Calculated properties

GW (G0W0@PBE) gives SnGeO4 (space group Cmmm) a calculated band gap of 2.56 eV.

mBEEF predicts that Zr2TaTe6 (space group C2/m) has a calculated band gap of 0.00 eV.

TPSSh gives Cs2InBiI6 (space group Fm-3m) a calculated band gap of 0.98 eV.

HSE06 gives In4GaB2P7 (space group Imm2) (+3% (010) biaxial strain, out-of-plane dimension fixed) a calculated band gap of 1.14 eV.

PBEsol+DMFT gives Fe2PtCo3Ir2 (space group Pmmm) a calculated band gap of 0.00 eV.

HSE03 predicts that Ba5SrLa2In8 (space group I4/mmm) (+2% (100) biaxial strain, out-of-plane dimension fixed) has a calculated band gap of 0.00 eV.

vdW-DF-cx gives MgZn2Cl6 (space group C2/m) a calculated band gap of 4.36 eV.

revPBE0 gives Ac2HfN2O2 (space group I4/mmm) a calculated band gap of 2.84 eV.

r2SCAN+rVV10 gives CoTeBr (space group P21/m) a calculated band gap of 0.76 eV.

rMS-RPBEl gives Re5Ag3 (space group Cmm2) (cell parameters taken from Nb5Ag3) a calculated band gap of 0.00 eV.

vdW-DF-C09 predicts that Ir2NiCuAl6 (space group Amm2) (at 10 GPa) has a calculated band gap of 0.00 eV.

PBEsol0 gives Sr2Ca2Bi2Se (space group I4/mmm) (at 1 GPa) a calculated band gap of 1.42 eV.

rev-vdW-DF2 gives SnH3Br (space group Pmn2_1) a calculated band gap of 3.42 eV.

HSE03 predicts that VRuPdSi3 (space group Pmm2) (on the lattice of VRuCoSi3) has a calculated band gap of 0.00 eV.

HSE06 gives PuS (space group Pm-3m) a calculated band gap of 0.00 eV. When PuS (Fm-3m) is measured, the band gap is 0.24 eV.

HSEsol+SOC predicts that Zr2Te (space group Cmcm) (+1.5% biaxial strain in the (010) plane) has a calculated band gap of 0.00 eV.

DSH gives CaSbO3 (space group C2/m) (on the lattice of SrSbO3) a calculated band gap of 2.66 eV.

r2SCAN gives Cd5STe4 (space group R-3m) a calculated band gap of 0.00 eV.

PBEsol+SOC predicts that Fe2AlB2 (space group Cmmm) (spins parallel) has a calculated band gap of 0.00 eV. Experiment gives Fe2AlB2 (Cmmm) a band gap of 0 eV (metallic, no gap).

HSE06 predicts that Rh2Pt4In7Sn (space group Pm) (+1.6% [100] uniaxial strain, lateral dimensions fixed) has a calculated band gap of 0.00 eV.

HSE12s predicts that SrZrSe3 (space group Pnma) (+1% uniaxial strain along [001], other dimensions held) has a calculated band gap of 0.89 eV.

PBEsol predicts that KScIn2Br6 (space group R3) (at 3 GPa) has a calculated band gap of 2.42 eV.

HISS predicts that In4AlN3Sb2 (space group Cm) has a calculated band gap of 0.00 eV.

M06-SX predicts that CuHg2GaSe3S (space group P1) has a calculated band gap of 0.81 eV.

MGGAC predicts that Na2Ta2Se3S (space group P3m1) ((0001) biaxial strain, ε = -2%) has a calculated band gap of 0.85 eV.

HSE06 gives Rb3KCu2Sb2 (space group Pm) ([100] axis strained uniaxially by -2.4%) a calculated band gap of 1.79 eV.

HSE06 predicts that orthorhombic tridymite (SiO2) (space group C2221) has a calculated band gap of 7.40 eV. Experimentally, SiO2 (phase not stated) has a band gap of 9.1 eV (298 K).

HSE06 predicts that KZnP (space group P-6m2) (on the lattice of RbZnP) has a calculated band gap of 1.15 eV.

r2SCAN gives TaCo7 (space group Fm-3m) a calculated band gap of 0.00 eV.

HSE06 gives HgMnSSe (space group Cm) a calculated band gap of 0.97 eV.

HSE06 gives La4PdAg3 (space group Pmm2) ((001) biaxial strain, ε = +1.5%) a calculated band gap of 0.00 eV.

PBEsol gives Al7P4Sb3 (space group R3) (-3% (11-20) biaxial strain, out-of-plane dimension fixed) a calculated band gap of 0.84 eV.